Simulation summary

At the r2SCAN level, Cu2B2TeS3 in C2 shows a κ_lat along the a axis at 300 K from the phonon Boltzmann equation in r2SCAN of 5.80 W/(m K), a κ_ph(300 K) parallel to b from the Peierls–Boltzmann equation at the r²SCAN level of 4.92 W/(m K), a lattice thermal conductivity κ_L in the c direction at 300 K from the phonon BTE with the r2SCAN functional of 5.79 W/(m K), a mean free path above which phonons carry half of the heat at 300 K (Boltzmann transport, r²SCAN) of 97.0 nm, an isotropic average of the lattice thermal conductivity tensor at 300 K without isotopic disorder (phonon Boltzmann equation, r2SCAN meta-GGA) of 5.60 W/(m K) and a four-phonon (4ph) share of scattering among the phonons responsible for heat transport at 300 K from the Peierls–Boltzmann equation in r2SCAN of 8.2 %. Measurements on BP (F-43m) find a thermal conductivity of 490 W/(m K) (295 K, time-domain thermoreflectance). At the Boltzmann equation in r2SCAN level, wurtzite BP in P63mc shows a Wigner coherence term as a fraction of the total lattice thermal conductivity at 300 K (r2SCAN, Boltzmann transport) of 0.02 %, a lattice thermal conductivity anisotropy ratio κ_max/κ_min at 300 K (BTE, r2SCAN) of 1.23, a minimum principal component of κ_ph(300 K) from the BTE at the r²SCAN level of 347.39 W/(m K), an average phonon broadening relative to mode frequency at 300 K from the BTE with the r2SCAN functional of 0.15 % and an orientationally averaged κ_lat at 300 K from r2SCAN of 400.5 W/(m K). According to r2SCAN, the (023) surface of Ti4BN2 in Cmcm has a specific surface energy of 2.4 J/m^2. According to PBEsol, rhombohedral N6TiY8 in R-3 has a total magnetic moment per atom of 0.0 μB per atom. At the r2SCAN level, monoclinic C5Ta5Ti in C2/m shows a hyperbolic bandwidth of 0.00 eV, a CIELAB chroma of 2, a lightness in CIE L*a*b* colour space of 75, a color coordinate a* of -1, a colour coordinate b* of 2 and a minimum plasma frequency over polarization directions of 3.52 eV. According to r2SCAN, a (10-12)-oriented hexagonal InN3Ti4 surface in P63/mmc has a specific surface energy of 1.9 J/m^2. At the r2SCAN, from the elastic constants level, BeSiBiP in Cc shows a longitudinal sound velocity v_l (polycrystalline average) of 5.10 km s⁻¹, a S-wave velocity V_S of the polycrystalline aggregate of 3.10 km s⁻¹ and a Debye temperature (T_D) derived from the elastic tensor of 366 K. According to r2SCAN, hexagonal Ga2O7Zn4 in P63/mmc has a volume per atom of 11 Å3/atom. According to r2SCAN, Li3Pd4Sb in I4/mmm has a shear modulus of 28 GPa and a Young's modulus of 76 GPa. According to r2SCAN, orthorhombic Al5Sb3Te3 in Pmm2 has a d_h of 1.45 pC/N, a lowest principal piezoelectric d coefficient (E ∥ polar axis) of 0.1 pC/N, a max. piezoelectric shear coefficient d_shear of 4.2 pC/N and a max. thickness-shear k² of 0.6 %. At the r2SCAN level, Gd4SiS3 in I4/mmm shows an enthalpy of formation of -2.0 eV per atom. According to r2SCAN, alpha-AlH6Li3 has a κ_L along the highest-κ direction at 300 K (r2SCAN, BTE) of 6.95 W/(m K). According to HSE06, β-NaFeO2-type GeN2Zn has a κ_ph(300 K) along a from HSE06 Boltzmann transport calculations of 61.46 W/(m K), a bb component of the lattice thermal conductivity tensor at 300 K (BTE with HSE06 force constants) of 63.43 W/(m K), a c-axis lattice thermal conductivity at 300 K from the Boltzmann transport equation with HSE06 of 66.43 W/(m K), a phonon mean free path at which the normalized cumulative κ_L reaches 0.5 (BTE with HSE06, T = 300 K) of 445.3 nm, a κ_L,avg (300 K, isotopically pure, BTE, HSE06) of 68.78 W/(m K) and a 4ph share of the total scattering rate of heat-carrying phonons at 300 K (HSE06 phonon BTE) of 3.2 %. According to r2SCAN, double perovskite IrLa2O6Zn has a theoretical density of 8.32 g/cm^3, an energy above the lowest-energy combination of other phases of 12 meV/atom and a cohesive energy of the solid of 5.83 eV per atom. At the r2SCAN level, rhombohedral C3MgZr4 in R-3m shows a 300 K resistivity of 8-nm-wide square nanowires from r2SCAN, corrected for spin-orbit interaction where applicable of 52.7 micro-ohm cm, a r2SCAN Drude scattering time τ of electrons at 300 K, including any SOC correction of 23.5 fs, an electrical resistivity due to phonon scattering at 77 K in the Ziman approximation, using r2SCAN with any correction for spin-orbit interaction of 2.38 micro-ohm cm, an ω_p (r2SCAN + SOC correction, if any) of 2.66 eV, a relative increase in electron-phonon resistivity with temperature at 300 K in r²SCAN (spin-orbit correction included, if any) of 0.446 % per K and a r2SCAN electrical resistivity anisotropy ratio (max/min, including any SOC correction) of 1.74. According to PBE0, orthorhombic BaLu2O4 in Pnma (remark: without LO-TO splitting) has a highest-frequency Γ mode without LO–TO splitting of 585 1/cm. According to r2SCAN0, monoclinic O8Ta2Zn3 in C2/c has an enthalpy of formation of -2.5 eV per atom. When O8Pb3V2 (R-3m) is measured, the volume is 16.27 Å³/atom (diffraction). At the HSE06 level, monoclinic O8Pb3V2 in C2 shows a volume per atom of 16 Å3/atom. According to HSE06, tetragonal MgSe5Zn4 in I-4 (temperature: 300, grain: 20) has a c-axis lattice thermal conductivity at 300 K from the Boltzmann transport equation with HSE06 of 12.29 W/(m K). According to r2SCAN, monoclinic BiP5 in P21/m has a calculated VBM–CBM gap of 0.0 eV. According to LDA, LaGeBi in Cmcm has a shear modulus of 42 GPa and a Young's modulus of 105 GPa. At the r2SCAN+rVV10 level, 1T-HfTe2 in P-3m1 shows a hyperbolic bandwidth of 0.00 eV, a CIELAB chroma of 27, a lightness in CIE L*a*b* colour space of 73, a color coordinate a* of 0.00, a colour coordinate b* of 27 and a total solar absorptance of a smooth, flat surface of 57 %. At the HSE06 level, tetragonal FNdTe in P4/nmm (remark: 4f levels left out) shows a calculated VBM–CBM gap of 1.1 eV. At the r2SCAN+U level, triclinic Li3Mn3O10Ti2 in P-1 shows a theoretical density of 3.95 g/cm^3 and an energy above the lowest-energy combination of other phases of 55 meV/atom. According to HSE06, trigonal Al2Ga4O9 in P-3c1 has a volume per atom of 9 Å3/atom. At the r2SCAN level, MoCuZn2 in P4/mmm shows an enthalpy of formation of 0.1 eV per atom. According to G0W0@r2SCAN, rhombohedral Mo6Nb in R-3m has an inelastic lifetime τ of 2 eV electrons in the G0W0 approximation of 13.3 fs, a hot-electron inelastic mean free path at 2 eV calculated with G0W0 of 5.3 nm, a hot-electron inelastic mean free path at 5 eV calculated with G0W0 of 1.3 nm, an inelastic lifetime τ of 2 eV holes in the G0W0 approximation of 13.6 fs and an inelastic scattering length of holes at 2 eV in the G0W0 approximation of 5.9 nm. According to r2SCAN+D4, the (0001) surface of La4Rh2Br3 in P-3m1 has an electron work function of 4.9 eV. According to Boltzmann equation in the hybrid HSE06, post-perovskite CaO3Pt has a wave-like tunneling fraction of κ_L at 300 K from the Boltzmann transport equation with HSE06 of 0.73 %, a max-to-min anisotropy ratio of the phonon thermal conductivity at 300 K from HSE06 BTE calculations of 4.12, a lowest principal lattice thermal conductivity (LTC) at 300 K from an HSE06 phonon BTE calculation of 11.50 W/(m K), a HSE06 average phonon linewidth-to-frequency ratio at 300 K of 0.8 % and a direction-averaged lattice thermal conductivity κ_lat at 300 K from the HSE06 phonon BTE of 27.17 W/(m K). According to phonons at Γ and the response to a field (r2SCAN+rVV10), orthorhombic Cd2MgS3 in Cmc21 has a DC dielectric constant specified in the AMSET settings of 7.8 and an effective phonon energy for polar optical scattering of 39 meV. According to r2SCAN, HfTa2C3 in Immm has a total magnetic moment per atom of 0.0 μB per atom. At the r2SCAN+rVV10 with the gap of HSE06, with independent particles level, CrO(PO4) in P4/n shows an extinction coefficient κ of the film at a wavelength of 365 nm of 0.08 and a film n at 365 nm of 2.40.